First-principles data

* spinel CuZr2S4: r2SCAN density 4.42 g/cm³, energy above competing phases -1 meV/atom, cohesive energy 5.42 eV/atom, states at Fermi level 0.40 per eV per atom
* Sr2Sb [I4/mmm]: r2SCAN volume 37.8 Å³ per atom; vs lab value: volume = 36.29 Å³/atom (diffraction)
* La2TeBr2 [R-3m]: r²SCAN+rVV10 magnetic moment 0.00 μB per atom
* ThSnSb3(001) surface [P4/nmm]: r²SCAN+rVV10 work function 4.54 eV
* CsLuO2(001) surface [P21/m]: r²SCAN+rVV10 semilocal ionisation energy 1.54 eV, semilocal electron affinity -0.81 eV
* KSc2F7 [Cmmm]: r²SCAN+rVV10 formation energy -4.10 eV per atom
* CsCdPO4 [P63]: r²SCAN+rVV10 calculated least direct gap 3.82 eV
* Tl-doped Cu (dilute limit, −0.8 GPa, 100 °C): VASP (PBE) (remark: positive pressure is hydrostatic tension) solute-vacancy binding energy 0.399 eV, exchange barrier 0.160 eV, solute's relaxation volume 13.7 Å³, log10 of the solute's D in cm²/s -22.28
* CdCl2-type MgCl2: r²SCAN+rVV10 magnetic moment 0.00 μB per atom
* TlInF6 [R-3]: PBEsol density 5.76 g/cm³
* Tl2AgPS4(010) surface [C222]: HSE06, with the vacuum from r²SCAN+rVV10 ionisation energy by HSE06 4.59 eV, electron affinity by HSE06 at the most stable face 2.52 eV
* CaRh2P2 [I4/mmm]: r2SCAN magnetic moment 0.00 μB per atom